Ca2 Ga4 Sr1 Zn5 (space group C2, monoclinic) was studied in DFT (PBEsol), where its vL (polycrystal) equals 4.364 km/s, its shear sound speed (polycrystalline) equals 2.525 km/s and its Debye temperature (elastic) equals 313.3 K. Al3 As5 In2 (space group Cm, monoclinic) was studied in DFT (PBEsol), where its vL (polycrystal) equals 4.901 km/s, its shear sound speed (polycrystalline) equals 2.712 km/s and its Debye temperature (elastic) equals 308.5 K. Mg1 Se2 Si1 Te2 Tl2 (space group C2, monoclinic) was studied in DFT (PBEsol), where its vL (polycrystal) equals 2.606 km/s, its shear sound speed (polycrystalline) equals 1.434 km/s and its Debye temperature (elastic) equals 156.5 K. Within DFT (r2SCAN), Mn3 Re1 Si4 Sr4 (space group I4̄2m, tetragonal) is found to have a vL (polycrystal) of 3.694 km/s, a shear sound speed (polycrystalline) of 2.378 km/s and a Debye temperature (elastic) of 263.9 K. Ir1 Pd1 Ta10 (space group P1̄, triclinic) was studied in DFT (PBEsol), where its vL (polycrystal) equals 4.436 km/s, its shear sound speed (polycrystalline) equals 2.190 km/s and its Debye temperature (elastic) equals 284.5 K. B3 MgS was studied in DFT (r2SCAN), where its vL (polycrystal) equals 6.578 km/s, its shear sound speed (polycrystalline) equals 3.222 km/s and its Debye temperature (elastic) equals 381.1 K. Cr1 Hf1 N3 Nb1 (space group C2/m, monoclinic) was studied in DFT (PBEsol) (remark: not the ground state), where its vL (polycrystal) equals 6.878 km/s, its shear sound speed (polycrystalline) equals 3.795 km/s and its Debye temperature (elastic) equals 579.4 K. Li2 Mg1 S2 Se2 Si1 (space group C2, monoclinic) was studied in DFT (PBEsol), where its vL (polycrystal) equals 4.767 km/s, its shear sound speed (polycrystalline) equals 2.423 km/s and its Debye temperature (elastic) equals 291.5 K. Within DFT (PBEsol), Ge4 Nb4 Pd3 Pt1 (space group Pm, monoclinic) is found to have a vL (polycrystal) of 5.327 km/s, a shear sound speed (polycrystalline) of 2.595 km/s and a Debye temperature (elastic) of 347.4 K. Within hybrid DFT (HSE06), Mo2WMn6Si3 (space group C2/m) is found to have a vL (polycrystal) of 7.504 km/s, a shear sound speed (polycrystalline) of 4.345 km/s and a Debye temperature (elastic) of 631.7 K. XA-type Mn₂FeAl was studied in MACE-MPA-0 (machine-learned potential), where its vL (polycrystal) equals 5.643 km/s, its shear sound speed (polycrystalline) equals 3.111 km/s and its Debye temperature (elastic) equals 451.9 K. Within SevenNet-0 (machine-learned potential), TaRuCoZn (space group F-43m) is found to have a vL (polycrystal) of 4.606 km/s, a shear sound speed (polycrystalline) of 1.780 km/s and a Debye temperature (elastic) of 249.1 K. Mg3ZnLa4Sn4 (space group C2/m) was studied in DFT (PBEsol) (remark: doubtful: it relaxed to a cell whose proportions differ from the given one's by over 8%), where its vL (polycrystal) equals 4.130 km/s, its shear sound speed (polycrystalline) equals 2.396 km/s and its Debye temperature (elastic) equals 263.0 K. Within PET-OMat-S (machine-learned potential), inverse Heusler Fe₂CoAl is found to have a vL (polycrystal) of 6.553 km/s, a shear sound speed (polycrystalline) of 3.562 km/s and a Debye temperature (elastic) of 524.8 K. Within DFT (PBEsol), Ta5MoPt10 (space group Immm) is found to have a vL (polycrystal) of 4.712 km/s, a shear sound speed (polycrystalline) of 2.449 km/s and a Debye temperature (elastic) of 326.9 K. Al2 As1 P1 (space group Pca2₁, orthorhombic) was studied in DFT (PBEsol), where its vL (polycrystal) equals 6.436 km/s, its shear sound speed (polycrystalline) equals 3.687 km/s and its Debye temperature (elastic) equals 451.4 K. Bi1 O6 Pb1 Sb1 (space group P312, trigonal) was studied in DFT (PBEsol), where its vL (polycrystal) equals 4.363 km/s, its shear sound speed (polycrystalline) equals 2.276 km/s and its Debye temperature (elastic) equals 305.2 K. Fe1 Ta5 (space group C2/m, monoclinic) was studied in DFT (r2SCAN), where its vL (polycrystal) equals 4.209 km/s, its shear sound speed (polycrystalline) equals 2.026 km/s and its Debye temperature (elastic) equals 264.6 K. Within EAM (force field), Fe (space group Fm3̄m, cubic) is found to have a vL (polycrystal) of 2.998 km/s, a shear sound speed (polycrystalline) of 1.277 km/s and a Debye temperature (elastic) of 186.4 K. In experiments on Fe (Im-3m), the longitudinal speed of sound is 5960 m/s. In experiments on Fe (bcc, Im-3m), the transverse speed of sound is 3.236 km/s (polycrystal). In experiments on Fe (phase not stated), the Debye temperature is 453 K (calorimetric, average over temperature range). H6 K1 Rh1 Sr1 (space group F4̄3m, cubic) was studied in PET-OMat-S (machine-learned potential), where its vL (polycrystal) equals 4.068 km/s, its shear sound speed (polycrystalline) equals 2.278 km/s and its Debye temperature (elastic) equals 320.4 K. Within DFT (PBEsol), galena (PbS) (space group Fm-3m) is found to have a vL (polycrystal) of 3.672 km/s, a shear sound speed (polycrystalline) of 2.069 km/s and a Debye temperature (elastic) of 232.2 K. In experiments on PbS (Fm-3m), the longitudinal speed of sound is 3450 m/s (300 K, ultrasonic pulse-echo), the transverse speed of sound is 1900 m/s (300 K, ultrasonic pulse-echo) and the Debye temperature is 227 K (200 K, calorimetric). Br3 I1 K2 Te1 (space group Fmm2, orthorhombic) was studied in DFT (PBEsol), where its vL (polycrystal) equals 2.196 km/s, its shear sound speed (polycrystalline) equals 1.206 km/s and its Debye temperature (elastic) equals 120.2 K. Within DFT (PBEsol), Be1 Cd3 Se1 Te3 (space group R3m, rhombohedral) is found to have a vL (polycrystal) of 3.547 km/s, a shear sound speed (polycrystalline) of 1.781 km/s and a Debye temperature (elastic) of 193.0 K. Cd4 S5 Se1 Zn2 (space group P1, triclinic) was studied in DFT (PBEsol), where its vL (polycrystal) equals 4.364 km/s, its shear sound speed (polycrystalline) equals 2.094 km/s and its Debye temperature (elastic) equals 245.6 K. KTaO3 (space group Pm-3m) was studied in DFT (PBEsol), where its vL (polycrystal) equals 7.305 km/s, its shear sound speed (polycrystalline) equals 4.282 km/s and its Debye temperature (elastic) equals 605.6 K. When it is measured, the Debye temperature is 594 K (cubic perovskite, from elastic constants, low-temperature limit). F6 Hg1 Li1 Rb2 (space group Fm3̄m, cubic) was studied in SevenNet-0 (machine-learned potential), where its vL (polycrystal) equals 3.132 km/s, its shear sound speed (polycrystalline) equals 1.543 km/s and its Debye temperature (elastic) equals 203.5 K. Within hybrid DFT (HSE06), Au6 Lu1 Y1 (space group Pmm2, orthorhombic) is found to have a vL (polycrystal) of 3.203 km/s, a shear sound speed (polycrystalline) of 1.478 km/s and a Debye temperature (elastic) of 184.1 K. Ir1 Ni5 (space group Cm, monoclinic) was studied in DFT (r2SCAN), where its vL (polycrystal) equals 5.444 km/s, its shear sound speed (polycrystalline) equals 2.737 km/s and its Debye temperature (elastic) equals 407.1 K. Within DFT (r2SCAN), AlN (space group Fm-3m) is found to have a vL (polycrystal) of 12.07 km/s, a shear sound speed (polycrystalline) of 7.670 km/s and a Debye temperature (elastic) of 1245 K. In the lab, AlN (P63mc) shows a longitudinal speed of sound of 10.4 km/s and a Debye temperature of 966 K (single crystal, from elastic constants, average of measured single-crystal elastic constants). In the lab, AlN (wurtzite, P63mc) shows a transverse speed of sound of 6.333 km/s. Eu1 Fe2 Si2 (space group I4/mmm, tetragonal) was studied in DFT (PBEsol) (remark: doubtful), where its vL (polycrystal) equals 5.520 km/s, its shear sound speed (polycrystalline) equals 3.229 km/s and its Debye temperature (elastic) equals 431.7 K. Ir2 Pt1 Ru3 Sn3 Ti3 (space group Imm2, orthorhombic) was studied in DFT (PBEsol), where its vL (polycrystal) equals 5.293 km/s, its shear sound speed (polycrystalline) equals 2.733 km/s and its Debye temperature (elastic) equals 365.8 K. Within DFT (r2SCAN), O4 Ti2 V1 (space group Fdd2, orthorhombic) (remark: doubtful) is found to have a vL (polycrystal) of 7.902 km/s, a shear sound speed (polycrystalline) of 3.993 km/s and a Debye temperature (elastic) of 614.5 K.